DFT results

r²SCAN gives ScCuS2 (#194) a density of 3.30 g/cm³, an energy above competing phases of 96 meV/atom and a cohesive energy of 4.84 eV/atom. r²SCAN predicts that Ti6Cr6Ge3SiSb2 (P-6) has a bulk modulus of 117 GPa. r²SCAN predicts that GaNaH4 (#14) has a volume of 10 Å³ per atom. In the lab, GaNaH4 (Cmcm) shows a volume of 13.32 Å³/atom (diffraction). r²SCAN predicts that VAlO4 (#63) has a bulk modulus of 122 GPa. r2SCAN+U predicts that Cu2Y2O5 (#84) has a formation energy of -2.5 eV per atom. Experiment gives Cu2Y2O5 (Pna21) a formation enthalpy of -2210 kJ/mol (powder, 298.15 K). PET-MAD, harmonic, on a structure that the potential relaxed and DFT didn't predicts that Cu3YSb3 (#129) has a lowest optical phonon at Γ (negative if imaginary) by a learned potential of -46 cm⁻¹, a highest phonon at Γ without the LO shift by a learned potential of 199 cm⁻¹, a lowest phonon among the waves that double the cell (negative if imaginary) by a learned potential of -46 cm⁻¹, a most imaginary phonon (negative, or 0 if there is none) by a learned potential of -46 cm⁻¹ and a top of the phonon spectrum by a learned potential of 210 cm⁻¹. r²SCAN gives AlMgGeN3 (#4) a volume of 11 Å³ per atom. r²SCAN predicts that Al5N4 (P3m1) has a net magnetic moment of 0.0 μB per atom.